Calculated properties

sodium yttrium sulfide (space group R-3m); PET-OMAD-S (machine-learned potential); G_H: 32.07 GPa; aggregate Young's modulus Y (VRH): 78.49 GPa; C11: 104.1 GPa; C12: 28.12 GPa; C13: 23.87 GPa; C33: 73.15 GPa
YTaSe4 (space group P2/c); DFT-PBEsol; G_H: 19.32 GPa; aggregate Young's modulus Y (VRH): 52.91 GPa; Poisson's ratio (Hill): 0.369; polycrystalline P-wave velocity: 3.732 km/s; v_t (polycrystal): 1.700 km/s
GaBP2 (space group P3m1); PET-OMat-S (machine-learned potential); G_H: 73.92 GPa; aggregate Young's modulus Y (VRH): 178.6 GPa; C11: 183.7 GPa; C12: 51.52 GPa; C13: 42.16 GPa; C33: 295.1 GPa
zinc-blende ZnSe (space group F-43m), +2% uniaxial strain along [111]; DFT-PBEsol; G_H: 28.67 GPa; aggregate Young's modulus Y (VRH): 74.62 GPa; energy relative to the unstrained structure: 2.364 meV/atom; Poisson's ratio (Hill): 0.301; polycrystalline P-wave velocity: 4.355 km/s [experimental value: unstrained ZnSe (F-43m): shear modulus 29.1 GPa, Young's modulus 69 GPa, longitudinal speed of sound 4.58 km/s; unstrained ZnSe (zinc blende, F-43m): Poisson's ratio 0.28]
Al2ScN3 (space group I-4m2); DFT-PBEsol; G_H: 69.11 GPa; aggregate Young's modulus Y (VRH): 183.7 GPa; C11: 329.7 GPa; C12: 57.41 GPa; C13: 149.2 GPa
TiZrVN3 (space group I4mm); PET-OMAD-S (machine-learned potential); G_H: 136.0 GPa; aggregate Young's modulus Y (VRH): 346.1 GPa; C11: 464.9 GPa; C12: 217.1 GPa; C13: 109.9 GPa; C33: 484.6 GPa
cubic rubidium selenide; PET-OMAD-S (machine-learned potential); G_H: 5.01 GPa; aggregate Young's modulus Y (VRH): 13.48 GPa; Poisson's ratio (Hill): 0.345; polycrystalline P-wave velocity: 2.534 km/s; v_t (polycrystal): 1.232 km/s; elastic-constant Debye temperature T_D: 118.7 K
zinc-blende CdTe (space group F-43m); DFT (LDA); G_H: 15.03 GPa; aggregate Young's modulus Y (VRH): 40.68 GPa; C11: 58.34 GPa; C12: 40.18 GPa; C44: 21.07 GPa; Poisson's ratio (Hill): 0.353 [experimental value: shear modulus 14.2 GPa, Young's modulus 37 GPa (zincblende), C11 56.2 GPa (zinc blende, 77 K), C12 37.4 GPa (293 K), C44 20.4 GPa (cubic), Poisson's ratio 0.41 (zincblende)]
AlIn2P3 (space group I-4m2); PET-OMAD-S (machine-learned potential); G_H: 33.73 GPa; aggregate Young's modulus Y (VRH): 87.36 GPa; C11: 124.3 GPa; C12: 33.35 GPa; C13: 55.86 GPa; C33: 99.84 GPa
WTaGe4 (space group P4/mmm); PET-MAD-S 1.6 (machine-learned potential); G_H: 134.5 GPa; aggregate Young's modulus Y (VRH): 312.7 GPa; C11: 267.7 GPa; C12: 97.57 GPa; C13: 73.73 GPa; C33: 372.6 GPa
3C-SiC (space group F-43m), -2.4% biaxial strain in the (001) plane; DFT-PBEsol; G_H: 191.3 GPa; aggregate Young's modulus Y (VRH): 457.4 GPa; energy relative to the unstrained structure: 17.18 meV/atom; average in-plane stress (σ_xx + σ_yy)/2 (tensile > 0): -11.24 GPa; Poisson's ratio (Hill): 0.196 [experimental value: unstrained SiC (zinc blende (3C, beta), F-43m): shear modulus 192 GPa (quoted earlier experiment); unstrained SiC (β, F-43m): Poisson's ratio 0.19; unstrained SiC (β, cubic, F-43m): Young's modulus 430 GPa]
CuAu-ordered AlGaN2 (space group P-4m2); DFT-PBEsol; G_H: 111.2 GPa; aggregate Young's modulus Y (VRH): 280.5 GPa; C11: 383.4 GPa; C12: 53.27 GPa; C13: 153.7 GPa
GaYScN3 (space group P3m1); PET-OMAD-S (machine-learned potential); G_H: 72.46 GPa; aggregate Young's modulus Y (VRH): 192.5 GPa; C11: 333.8 GPa; C12: 138.7 GPa; C13: 92.58 GPa; C33: 365.9 GPa
NbTiC2 (space group P4/mmm); PET-OMAD-S (machine-learned potential); G_H: 159.3 GPa; aggregate Young's modulus Y (VRH): 395.9 GPa; highest Γ-point phonon frequency of the simulation cell: 619.8 cm-1; E_mix (ref. TiC and NbC, both Fm-3m): -39.84 meV/atom; Poisson's ratio (Hill): 0.242; polycrystalline P-wave velocity: 8.477 km/s
CaF2 (space group Fm-3m); DFT (LDA); G_H: 47.51 GPa; aggregate Young's modulus Y (VRH): 123.3 GPa; C11: 186.2 GPa; C12: 59.53 GPa; C44: 39.13 GPa [experimental value: shear modulus 42.8 GPa (295.5 K, Hill average of single-crystal constants), Young's modulus 98.6 GPa (298 K, Irtran 3), C11 164 GPa (single crystal, 300 K), C12 45 GPa, C44 33.9 GPa (fluorite, single crystal, 298 K)]
zinc(II) oxide (space group F-43m); PET-OMAD-S (machine-learned potential); G_H: 38.53 GPa; aggregate Young's modulus Y (VRH): 106.1 GPa; C11: 169.4 GPa; C12: 129.8 GPa; C44: 59.96 GPa; highest Γ-point phonon frequency of the simulation cell: 525.0 cm-1 [experimental value: ZnO (P63mc): Young's modulus 116 GPa (ceramic, 298 K, 1.8% porosity); ZnO (zincite, P63mc): shear modulus 46.8 GPa (298 K, isotropic average)]
Sc2NiPdSb2 (space group P-4m2); PET-OMAD-S (machine-learned potential); G_H: 53.75 GPa; aggregate Young's modulus Y (VRH): 137.6 GPa; highest Γ-point phonon frequency of the simulation cell: 251.3 cm-1; E_mix (ref. ScNiSb and ScPdSb, both F-43m): 6.866 meV/atom; Poisson's ratio (Hill): 0.280; polycrystalline P-wave velocity: 4.992 km/s
niobium arsenide (space group P-6m2); PET-OMAD-S (machine-learned potential); G_H: 86.97 GPa; aggregate Young's modulus Y (VRH): 219.1 GPa; C11: 203.5 GPa; C12: 87.63 GPa; C13: 132.8 GPa; C33: 318.3 GPa
HfTiCN (space group P3m1); MACE-MPA-0 (machine-learned potential); G_H: 132.0 GPa; aggregate Young's modulus Y (VRH): 332.7 GPa; C11: 452.8 GPa; C12: 142.0 GPa; C13: 100.0 GPa; C33: 490.9 GPa
GeSiO4 (space group I-4); PET-OMAD-S (machine-learned potential); G_H: 27.36 GPa; aggregate Young's modulus Y (VRH): 60.93 GPa; C11: 68.73 GPa; C12: -16.78 GPa; C13: 19.70 GPa; C33: 63.53 GPa
rutile germania (space group P42/mnm), +0.5% biaxial strain in the (001) plane; DFT-PBEsol; G_H: 131.4 GPa; aggregate Young's modulus Y (VRH): 328.7 GPa; C11: 280.0 GPa; C12: 156.4 GPa; C13: 160.8 GPa [experimental value: unstrained GeO2 (P42/mnm): C12 188.2 GPa (single crystal, ultrasonics), C13 187.4 GPa (single crystal, ultrasonics); unstrained GeO2 (rutile structure, P42/mnm): shear modulus 150.8 GPa (298 K, isotropic average), C11 337.2 GPa (298 K); unstrained GeO2 (tetragonal, P42/mnm): Young's modulus 378 GPa]
ruthenium diselenide (space group Pnnm); DFT-PBEsol; G_H: 88.29 GPa; aggregate Young's modulus Y (VRH): 221.3 GPa; Poisson's ratio (Hill): 0.253; polycrystalline P-wave velocity: 5.789 km/s; v_t (polycrystal): 3.327 km/s
Hf4SiGe3S4 (space group I-42m); DFT-PBEsol; G_H: 94.03 GPa; aggregate Young's modulus Y (VRH): 231.0 GPa; highest Γ-point phonon frequency of the simulation cell: 345.5 cm-1; E_mix (ref. HfSiS and HfGeS, both P4/nmm): 2.468 meV/atom; Poisson's ratio (Hill): 0.229; polycrystalline P-wave velocity: 5.439 km/s
SnCdF6 (space group R-3); DFT-PBEsol; G_H: 14.66 GPa; aggregate Young's modulus Y (VRH): 32.95 GPa; C11: 28.92 GPa; C12: -4.89 GPa; C13: 16.29 GPa